CsPbBr3 in Cmcm; hybrid DFT (HSE06); volume 39.9 A^3/atom; vs experimental value: CsPbBr3 (Pnma): volume 39.83 Å³/atom (diffraction)
Tm2PdPtSb2 in P-4m2; DFT (r2SCAN) (remark: doubtful: the average over energy may be far from the value at the Fermi level itself, and can even change the other way); density of states within about 0.2 eV of the Fermi energy 1.081 states/eV per atom
CeAgCd$_2$ in P4$_2$/mmc; SevenNet-0 (machine-learned potential); volume 24.2 A^3/atom
RbMgCrI$_6$ in P312; M08-HX; calculated bandgap 4.21 eV
Ca$_2$SnSiP$_4$ in I$\bar{4}$, in the Cd$_2$SnSiP$_4$ lattice; WC (remark: doubtful); hole effective mass (harmonic mean over directions) 1.498 m_0
CdI2-type VTe$_2$; DFT (LDA); total magnetic moment per atom 0.00 μ_B/atom
TiNiPtAl in F$\bar{4}$3m; hybrid DFT (HSE06); volume 13.9 A^3/atom
Nb2Mo2CN3 in P3m1, +1.2% uniaxial strain along [0001]; DFT (r2SCAN); volume 10.7 A^3/atom
Mn$_3$Fe$_3$Pt$_2$Ni$_2$ in P4mm, under 3 GPa pressure; HSE03; density of states within about 0.2 eV of the Fermi energy 0.337 states/eV per atom; degree of spin polarisation around E$_F$ -32.00 %; largest local magnetic moment (spin contribution) 4.053 μ_B
BaCdSn$_2$O$_6$ in R32; SevenNet-l3i5 (machine-learned potential); ΔE$_f$ -1.73 eV/atom
IrCo$_2$Ni$_2$Si$_{10}$ in R3m; MACE-MPA-0 (machine-learned potential); minimum optical phonon frequency ω$_{min}$ at the Γ point (imaginary modes negative) 50.66 cm⁻¹
In3GaTe3Se in Cm; PET-OMAD-S (machine-learned potential); minimum optical phonon frequency ω$_{min}$ at the Γ point (imaginary modes negative) 53.34 cm⁻¹
BeCd$_3$Te$_3$S in R3m; DFT (LDA); average electron effective mass 0.10 m_0
WMoSe3Te in P-3m1; rev-vdW-DF2; volume 21.7 A^3/atom
Mo2Ir3Ni3 in P-6m2; r²SCAN-L (remark: doubtful: it includes the strain energy of another functional's geometry); ΔE$_f$ -0.19 eV/atom
GeO2 in C2/m, -0.5% uniaxial strain along [001]; DD-RSH-CAM+SOC; calculated bandgap 9.45 eV; vs experimental value: unstrained GeO2 (rutile, P42/mnm): band gap 4.68 eV (10 K, optical absorption)